According to PBEsol, Hg3 Se1 Te2 (I4̄m2, #119) (at 6 GPa) has a calculated band gap of 0.00 eV.

At the r2SCAN level, Au2 Ni3 Zn3 (P4̄m2, #115) (uniaxial strain ∥ [001]: +1.5%) shows an avg. transverse strain εT of -0.581 %.

According to HSE06, Co5 Pt1 Ti1 W1 (Pmm2, #25) has a Debye temperature from elastic wave velocities of 515.1 K.

According to vdW-DF-C09, Ba1 Bi1 Cd1 F1 (P4/nmm, #129) has an average volume per atom of 25.7 Å³ per atom.

At the r2SCAN level, Co4 Ga3 Ti1 (Pmmm, #47) shows a calculated band gap of 0.00 eV.

According to HSE06, Cr4AgZnS8 (F-43m) has an electronic DOS in a window of about ±0.4 eV centered on the Fermi energy of 0.241 states/eV per atom, an electron spin polarization in an energy window around EF of 58.53 % and a maximum local spin moment of 2.971 μB.

At the PBEsol level, Cu1 In2 Mn1 S4 (Pmm2, #25) shows a magnetic moment per atom of 0.53 μB/atom.

At the rMS-RPBEl level, Mo1 N2 Ta3 (P3m1, #156) (-1.5% equibiaxial strain in (0001)) shows a calculated band gap of 0.00 eV.

At the SevenNet-0 (machine-learned potential) level, CeAg3Bi2 (P-3m1) (remark: without LO-TO splitting) shows an ω_max(Γ) of 94 1/cm.

According to r2SCAN+rVV10+SOC, Ag1 Ba1 Bi2 Cu1 (P4/nmm, #129) has an electronic DOS in a window of about ±0.2 eV centered on the Fermi energy of 0.320 states/eV per atom.

According to PET-MAD-S 1.6 (machine-learned potential), Al2 Au3 La1 (P6/mmm, #191) has an elastic modulus C44 of 52.75 GPa, a VRH Poisson's ratio of 0.320, a longitudinal acoustic velocity (polycrystalline average) of 3.621 km/s, a speed of sound (shear waves, polycrystal) of 1.862 km/s and a Debye temperature from elastic wave velocities of 228.8 K.

At the PBEsol level, Na2 Sc1 Te4 Y1 (P2/m, #10) shows an average volume per atom of 29.4 Å³ per atom.

At the r2SCAN level, Co8NiAg (P3m1) (+3% biaxial strain in the (11-20) plane) shows a magnetic moment per atom of 1.49 μB/atom.

At the LDA (VWN) level, Bi5 Ge1 S5 (C2/m, #12) shows an electronic DOS in a window of about ±0.4 eV centered on the Fermi energy of 0.379 states/eV per atom.

At the HSE06 level, Hf1 O10 Ta2 W1 (P4, #75) (at 10 GPa) (remark: doubtful: two programs disagree under PBEsol) shows an extinction coefficient at 193 nm of 1.140.

At the r2SCAN+SOC level, Ga4Al3P4As3 (Imm2) shows a calculated band gap of 1.43 eV.

At the r2SCAN level, NaCl-type GaP shows an average volume per atom of 16.8 Å³ per atom. In experiments on GaP (F-43m), the volume is 20.24 Å³/atom (diffraction).

At the LDA level, Te1 Zn1 (P6₃/mmc, #194) (initially P63/mmc) shows an average volume per atom of 27.2 Å³ per atom. Measurements on Te1 Zn1 (F-43m) find a volume of 28.22 Å³/atom (diffraction).

According to v2-sregTM, TiNbNi2Cu2 (P-3m1) (on the lattice of TiNbNi2Zn2) has an electronic DOS in a window of about ±0.2 eV centered on the Fermi energy of 0.975 states/eV per atom.

At the HSE06 level, ordered In₀.₆Ga₀.₄P₀.₈As₀.₂ (I4̄m2, #119) shows a calculated minimum direct band gap of 1.435 eV.

According to LDA, Au5 Ta1 (P4/mmm, #123) (uniaxial strain ∥ [100]: +1.5%) has an electronic DOS in a window of about ±0.2 eV centered on the Fermi energy of 0.455 states/eV per atom, an elastic strain energy of 1.392 meV per atom and a uniaxial tensile stress (negative in compression) of 1.821 GPa.

At the r2SCAN level, ordered Cd₀.₂₅Hg₀.₂₅Zn₀.₅Te₀.₅Se₀.₅ (P1, #1) shows a me* of 0.07 mₑ.

According to WC, Al3 Fe5 (Cmmm, #65) (uniaxial strain ∥ [001]: +1.5%) has an electronic DOS in a window of about ±0.2 eV centered on the Fermi energy of 0.943 states/eV per atom, an electron spin polarization in an energy window around EF of -33.24 % and a maximum local spin moment of 1.991 μB.

According to mBJ, In4 O8 Si1 (C2/m, #12) has a calculated band gap of 3.10 eV.

According to PET-OMat-S (machine-learned potential), CoPt5Si3 (I-4m2) has a VRH shear modulus G of 64.38 GPa, a VRH Young's modulus of 175.0 GPa, an elastic modulus C11 of 289.4 GPa, an elastic modulus C12 of 178.7 GPa, an elastic modulus C13 of 152.6 GPa and an elastic modulus C33 of 313.4 GPa.

At the PBEsol level, double perovskite LiLa₂NbO₆ (uniaxial strain ∥ [001]: -0.5%) shows an average volume per atom of 12.6 Å³ per atom.

At the r2SCAN level, Al4 Co1 Cu4 Ni1 (Cm, #8) (uniaxial strain ∥ [001]: -1%) shows a cell length a of 11.58 Å, a unit-cell parameter b of 4.014 Å, a c lattice constant of 6.602 Å, a density ρ of 6.178 g/cm3, a mean NN distance of 2.398 Å and a shortest bond length from Co to its first coordination sphere of 2.397 Å.

At the PBEsol level, ordered Sc₀.₅Ga₀.₅N (Cm, #8) (lattice fixed to that of ScAlN₂) shows a calculated minimum direct band gap of 0.681 eV.

At the r2SCAN level, Co1 Cs1 O2 (Fd3̄m, #227) shows an electronic DOS in a window of about ±0.2 eV centered on the Fermi energy of 0.262 states/eV per atom, an electron spin polarization in an energy window around EF of -98.41 % and a maximum local spin moment of 2.908 μB. When Co1 Cs1 O2 (Cmce) is measured, the ordered moment is 2.628 μB (for Co, 300 K, neutron powder diffraction).

According to PBEsol, ordered In₀.₄Ga₀.₄Al₀.₂Sb (C222₁, #20) (+0.5% equibiaxial strain in (001)) has an average volume per atom of 31.2 Å³ per atom.

At the HSE06 level, ordered AlAs₀.₂₅Sb₀.₇₅ (Pmm2, #25) shows a density ρ of 4.121 g/cm3 and a mean NN distance of 2.572 Å.

According to r2SCAN+D3(BJ), Al4 C1 Cl6 O1 (R3m, #160) has a me* of 1.59 mₑ.